DFT results

| crystal | space group | case | theory | remark | result | observed |
|---|---|---|---|---|---|---|
| WMo3S4Se4 | No. 156 | (0001) plane strained biaxially by -2.4% | PET-OMat-S+D3(BJ) (machine-learned potential) | - | energy relative to the unstrained cell 16.79 meV/atom; mean in-plane stress, positive in tension -6.201 GPa | - |
| NiSi | No. 59 | (100) plane strained biaxially by -2.4% | DFT-PBEsol | - | volume 11.3 Å³ per atom | unstrained NiSi (Pnma): volume = 12.09 Å³/atom (diffraction) |
| Nb2O5 | No. 25 | - | HSE06@PBE | - | calculated band gap 3.31 eV | Nb2O5 (U3O8 type): band gap = 3.3 eV |
| In4Ga3N7 | R3m | - | PET-OMat-S (machine-learned potential) | - | energy of formation -0.13 eV per atom | - |
| TaNb2CO2 | No. 8 | +1.5% strain along [010], no Poisson relaxation | PET-OMat-S (machine-learned potential) | - | energy relative to the unstrained cell 3.177 meV/atom; uniaxial stress, positive in tension 5.795 GPa | - |
| B2NP | No. 187 | - | r2SCAN+D3(BJ) | doubtful | energy of formation 0.09 eV per atom | - |
| BN | - | atomically thin sheet, biaxially strained in plane by +0.8% | DFT-PBE | without LO-TO splitting | top optical phonon 1298 cm⁻¹ | - |
| TaTe2 | - | atomically thin sheet | DFT-PBE | - | mean distance to the nearest neighbour 2.805 Å; height between the outermost atoms 3.657 Å; lattice constant a 3.685 Å; mean distance from the Te site to its 3 nearest neighbours 2.805 Å | - |
| In2NBr | No. 160 | external pressure of 1 GPa | DFT-PBEsol | doubtful | mean electron mass 0.10 electron masses | - |
| Bi2RuFeO6 | No. 146 | +6.75% shear deformation between [1-100] and [0001] | DFT-PBEsol | - | density of states within about 0.2 eV of the Fermi level 0.687 states/eV per atom; spin polarisation near the Fermi level 10.67 %; largest spin moment on one atom 3.550 μB; energy relative to the unstrained cell 7.646 meV/atom; shear stress 2.852 GPa | - |
| Al | Fm-3m | - | DFT-PBEsol | - | volume 16.2 Å³ per atom | volume = 16.60 Å³/atom (diffraction) |
| V3S4 | P63/m | -0.8% uniaxial strain along [11-20] | DFT-r2SCAN | - | lattice constant c 3.249 Å; density 4.051 g/cm³; mean distance to the nearest neighbour 2.332 Å; shortest distance from S to its first shell of neighbours 2.314 Å; longest distance from S to its first shell of neighbours 2.529 Å; mean transverse strain 0.203 % | unstrained V3S4 (P63/m): a = 9.099, c = 3.297 Å (100 K, diffraction) |
| SnSi2 | No. 139 | - | DFT-PBE | - | volume 19.8 Å³ per atom | - |
| B1 AlP | - | - | DFT-PBEsol | - | bulk modulus 109 GPa | AlP (F-43m): bulk modulus = 95 GPa |
| V3Fe | No. 225 | - | DFT-PBEsol | - | density of states within about 0.2 eV of the Fermi level 0.648 states/eV per atom; mean Fermi velocity 3.934 10⁵ m/s | - |
| LaB6 | No. 221 | - | PET-OMAD-S (machine-learned potential) | - | lowest optical phonon at the zone centre (negative if imaginary) -348.4 cm⁻¹ | - |
| ZrCrN2 | No. 123 | - | DFT-r2SCAN | - | energy of formation -1.32 eV per atom | - |
| CoAl2 | Cmmm | at 15 GPa | DFT-PBE | - | density of states within about 0.2 eV of the Fermi level 0.373 states/eV per atom | - |
| orthorhombic SiSe2 | - | (100) plane strained biaxially by -1.5% | GLLB-SC | - | calculated band gap 3.21 eV | unstrained SiSe2 (phase not stated): band gap = 2.4 eV |
| Si-III | - | - | DFT-PBE | - | shear modulus (Hill average) 62.66 GPa; Young's modulus (Hill average) 150.2 GPa; energy relative to the Cmcm structure 68.61 meV/atom; Poisson's ratio (Hill average) 0.199; Vickers hardness (empirical estimate) 9.461 GPa; longitudinal speed of sound in a polycrystal 8.123 km/s | Si (Fd-3m): Young's modulus = 163 GPa (single crystal, listed for {111} crack plane), Poisson's ratio = 0.22 (polycrystal, polysilicon), microindentation hardness = 1150 kgf/mm², longitudinal speed of sound = 9101 m/s; Si (diamond cubic, Fd-3m): shear modulus = 63.7 GPa (300 K, square root of c44(c11-c12)/2 from single-crystal constants) |
| PbZrO3 | Amm2 | +1% biaxial strain in the (010) plane, other dimensions held | GLLB-SC | - | calculated smallest direct gap 5.045 eV | - |
| Mn2AsBr | No. 156 | - | rVV10 | - | lattice constant a 4.002 Å; lattice constant c 6.779 Å; density 4.673 g/cm³; mean distance to the nearest neighbour 2.488 Å; shortest distance from Mn to its first shell of neighbours 2.415 Å; longest distance from Mn to its first shell of neighbours 2.793 Å | - |
| Ga3PAs2 | P3m1 | +0.5% biaxial strain in the (0001) plane | PET-MAD-S 1.6 (machine-learned potential) | - | volume 22.1 Å³ per atom | - |
| Si2GeN4 | No. 11 | - | WC | doubtful | mean electron mass 0.50 electron masses | - |